Benchmark for Ca2PtGe3 (P6/mmm)

### Volume
| source | value | notes |
|---|---|---|
| expt. | 21.75 Å³/atom | diffraction |
| DFT (r2SCAN) | 21.83 Å³/atom | calculated |
| r2SCAN+rVV10 | 21.53 Å³/atom | calculated |

### Lattice constant a
| source | value | notes |
|---|---|---|
| expt. | 8.45 Å | - |
| expt. | 8.452 Å | diffraction |
| DFT (r2SCAN) | 8.456 Å | calculated |

### Debye temperature
| source | value | notes |
|---|---|---|
| expt. | 305 K | calorimetric, specific heat |
| DFT (r2SCAN) | 318 K | calculated |